{"compound": "ordered In0.5Ga0.5BAs2", "space_group": "#8", "system": "2.5 GPa", "method": "SCAN", "volume [Å³ per atom]": 18.3}
{"compound": "KScRu2O6", "space_group": "#123", "system": "3 GPa", "method": "vdW-DF-cx", "volume [Å³ per atom]": 11.3}
{"compound": "Ta4IrCu3Al4", "space_group": "#38", "system": "10 GPa", "method": "DFT (PBEsol)", "density of states within about 0.4 eV of the Fermi level [states/eV per atom]": 0.556}
{"compound": "Pt5Ag", "space_group": "P-62m", "method": "DFT (PBEsol)", "energy of formation [eV per atom]": 0.09}
{"compound": "Ba2RuHgN", "space_group": "#123", "method": "DFT (PBEsol)", "volume [Å³ per atom]": 24.7}
{"compound": "SrMnRhAs2", "space_group": "#22", "method": "MS-B86bl", "calculated band gap [eV]": 0.00}
{"compound": "Na4SeO5", "space_group": "I4", "method": "DFT (PBEsol)", "calculated band gap [eV]": 1.48}
{"compound": "HoPo", "space_group": "#139", "system": "(001) plane strained biaxially by +1%", "method": "MS-PBEl", "net moment [μB per atom]": 0.00}
{"compound": "Co3Ga2Al", "space_group": "#139", "system": "I4/mmm atomic arrangement with 56% mixed pairs", "method": "MS-B86bl", "remark": "doubtful: it includes the strain energy of another functional's geometry", "energy of formation [eV per atom]": -0.42}
{"compound": "BaCrSe3", "space_group": "Pm-3m", "system": "on the lattice of BaMoSe3", "method": "r2SCAN meta-GGA", "density of states within about 0.2 eV of the Fermi level [states/eV per atom]": 0.671, "spin polarisation near the Fermi level [%]": 32.64, "shear modulus (Hill average) [GPa]": 19.21, "Young's modulus (Hill average) [GPa]": 51.56, "elastic constant C11 [GPa]": 91.04, "elastic constant C12 [GPa]": 36.18}
{"compound": "Ti6CSe2", "space_group": "C2/m", "system": "-3.6% biaxial strain in the (001) plane, other dimensions held", "method": "DFT-LDA", "calculated band gap [eV]": 0.00}
{"compound": "InPO4", "space_group": "#180", "method": "HSE06 hybrid DFT", "volume [Å³ per atom]": 18.1, "experiment": "InPO4 (Cmcm): volume = 11.75 Å³/atom (diffraction)"}
{"compound": "zinc-blende MgTe", "system": "4.5 GPa", "method": "r2SCAN meta-GGA", "mean electron mass [electron masses]": 0.36}
{"compound": "K4AuI2Cl", "space_group": "#10", "method": "DFT (PBEsol)", "energy relative to the P-1 order [meV/atom]": -6.750}
{"compound": "C7H8N4S", "space_group": "P21", "system": "-2% biaxial strain in the (001) plane", "method": "rVV10", "remark": "doubtful: the cell isn't fully relaxed", "energy relative to the unstrained cell [meV/atom]": 0.675, "mean in-plane stress, positive in tension [GPa]": -0.641}
{"compound": "C2Cl6Br5SeTa", "space_group": "Cmc21", "method": "PET-MAD-S 1.6+D3(BJ) (machine-learned potential)", "energy of formation [eV per atom]": -0.58}